Simulation summary

* cubic TiAgGa$_2$ (space group Fm-3m), same cell size and shape as TiAgAl$_2$: LDA (VWN) calculated band-gap energy 0.00 eV
* MoSeS (space group C2/m), +1% biaxial strain in the (100) plane: r2SCAN+D3(BJ) maximum distance from Mo to its first-shell neighbors 2.537 Å, (100) out-of-plane strain -0.439 %
* ZrSn$_2$S$_6$, 2D form: HSE06@PBE IP 7.18 eV
* orthorhombic TiSi (titanium monosilicide) (space group Cmmm): PET-OMat-S (machine-learned potential) ΔH$_f$ -0.54 eV per atom [lab value: TiSi (orthorhombic, Pnma): formation enthalpy = -39.2 kcal/mol]
* monoclinic FeCo$_2$Pt (space group P2/m), +1.12% [010]/[100] shear strain: revTPSS calculated band-gap energy 0.00 eV
* hexagonal Na$_2$SrSnO$_4$ (space group P-6m2), [0001] axis strained uniaxially by -0.8%: GLLB-SC hole conductivity effective mass (directional harmonic mean) 2.907 m0
* tetragonal Sr$_2$HfPbO$_6$ (space group I4/m): DFT (r2SCAN) calculated lowest direct bandgap 2.583 eV
* hexagonal TmAgGe (space group P-62m), -3% equibiaxial strain in (0001): DFT (LDA) total magnetic moment per atom 0.49 μ_B/atom
* rhombohedral ReAu$_2$Cl$_6$ (space group R-3): rVV10 (remark: not the ground state) min. optical phonon freq. at Γ (imag. as negative) 36.50 cm^-1
* cubic Na$_3$SbO$_3$ (space group I-43m), under 6 GPa pressure: DFT (PBE) mean atomic volume 14.2 Å3/atom
* PbSnP2 (space group P3m1): PBE+D3(BJ) (remark: doubtful: the cell is unstable against strain in DFT) C11 67.28 GPa, C12 16.36 GPa, C13 5.49 GPa, C33 36.49 GPa, C44 -8.45 GPa
* In3GaSbAs3 (space group Pmm2), +2% biaxial strain in the (001) plane, other dimensions held: PET-OMat-S+D3(BJ) (machine-learned potential) energy difference ΔE with respect to the unstrained lattice 7.845 meV atom⁻¹, ⟨σ$_∥$⟩ (tension positive) 2.098 GPa
* rhombohedral Al$_3$CoN (space group R3m): DFT (PBEsol) total magnetic moment per atom 0.11 μ_B/atom
* 1T-platinum diselenide, -3% (0001) biaxial strain, out-of-plane dimension fixed: PBE+D3(BJ) average nearest-neighbor distance 2.496 Å, min. Se–1NN distance 2.496 Å, maximum distance from Se to its first-shell neighbors 2.496 Å
* zinc-blende CdS (space group F-43m): DFT (PBE) (remark: doubtful) ε$_s$ 10.3 [lab value: CdS (P63mc): static permittivity = 9.1]
* tetragonal AgIn$_2$ (space group I4/mmm), under 2 GPa pressure: AM05 mean atomic volume 21.1 Å3/atom [lab value: AgIn2 (I4/mcm) at ambient pressure: volume = 22.17 Å³/atom (diffraction)]